Q: What does PBEsol give for IrNiCu in P3m1, No. 156?
A: The E_form is 0.08 eV atom⁻¹.

Task: estimate the SevenNet-l3i5 (machine-learned potential) result for GeSiP₂O in Cc, No. 9.
Answer: lowest optical phonon frequency at Γ (imaginary shown as negative) 84.07 cm-1

Q: What does AM05 give for δ-LiV₂O₅?
A: The average volume per atom is 12.6 Å³/atom.
Experimentally, LiV2O5 (Cmcm) has a volume of 12.53 Å³/atom (diffraction).

Task: estimate the PBE result for HfNb₃Si₃Ge in Pm, No. 6.
Answer: DOS within ~0.2 eV of E_F 0.572 states/eV per atom

Q: What does PBE give for Si3C2Sn in I-4m2 (at 5 GPa)?
A: The DOS within ~0.2 eV of E_F is 0.259 states/eV per atom.

Q: What does HSE06@PBE give for InAlO₃ in R3c, No. 161 ((0001)-plane biaxial strain: +2%)?
A: The theoretical energy gap is 3.56 eV.

Q: What does LDA give for 24R-silicon carbide in R3m, No. 160?
A: The m_h* (harmonic average over directions) is 0.634 m0.
Experimentally, SiC (6H, P63mc) has a hole mass of 1 m_e.

Task: estimate the PBE result for TaSi in Cmmm, No. 65.
Answer: DOS within ~0.2 eV of E_F 0.412 states/eV per atom and mean Fermi speed 8.214 10⁵ m/s

Task: estimate the PET-MAD-S 1.6 (machine-learned potential) result for Pb₃Ge₂Sn in P3m1, No. 156 (remark: without LO-TO splitting).
Answer: ω_max(Γ) 203 cm-1

Q: What does PET-OMat-S (machine-learned potential) give for Hf3ZrNb2N6 in P3m1 (-1.2% biaxial strain in the (0001) plane)?
A: The E(ε) − E(0) is 3.856 meV/atom and the average in-plane stress (tensile positive) is -4.498 GPa.

Task: estimate the optB88-vdW result for CuCd in Pm-3m, No. 221 (remark: without LO-TO splitting).
Answer: ω_max(Γ) 163 cm-1

Q: What does HSE06 give for SiSn in P63mc (-0.5% biaxial strain in the (0001) plane)?
A: The theoretical energy gap is 0.79 eV.

Task: estimate the HSE06 result for In₂Ga₂P₃As in R3m, No. 160.
Answer: theoretical minimum direct energy gap 1.033 eV

Task: estimate the rigid-ion Morse (force field) result for quartz-type germanium dioxide.
Answer: average volume per atom 16.6 Å³/atom
As measured, it has a volume of 13.53 Å³/atom (diffraction).

Q: What does PBE+rVV10L give for Mo₂S₃Te in P3m1, No. 156?
A: The theoretical minimum direct energy gap is 0.989 eV.

Q: What does PBEsol give for Mg₂ZnO₃ in P-3m1, No. 164 ((0001)-plane biaxial strain: +2.4%)?
A: The average volume per atom is 9.8 Å³/atom.

Q: What does PBE give for Sr₃Al₃Si₂TaO₁₄ in P321, No. 150?
A: The theoretical energy gap is 4.67 eV.

Task: estimate the HSE06 result for a sheet of HfSSe.
Answer: theoretical energy gap 1.42 eV

Task: estimate the SCAN result for CuO in F-43m (at 1 GPa).
Answer: DOS within ~0.2 eV of E_F 1.060 states/eV per atom and mean Fermi speed 3.028 10⁵ m/s

Task: estimate the MS2 result for lithium oxide (Li₂O) in Pn-3m, No. 224.
Answer: theoretical minimum direct energy gap 3.304 eV

Q: What does PBEsol give for sodium borohydride (NaBH₄) in P4₂/nmc, No. 137 (initial symmetry P42/nmc)?
A: The average volume per atom is 8.8 Å³/atom.

Task: estimate the PET-OMAD-S (machine-learned potential) result for PdPtCo₂O₄ in C2/m, No. 12 ((100)-plane biaxial strain: +3%).
Answer: average volume per atom 10.5 Å³/atom

Q: What does MEAM (force field) give for FePt₃ in P4/mmm, No. 123 (under uniaxial strain of +1.6% in the [001] direction, other dimensions fixed)?
A: The E(ε) − E(0) is 3.583 meV/atom and the σ_uniaxial (tensile > 0) is 4.976 GPa.

Q: What does Stillinger-Weber (force field) give for Cd₅S₂Se₂Te in I-4m2, No. 119?
A: The lowest optical phonon frequency at Γ (imaginary shown as negative) is 53.21 cm-1.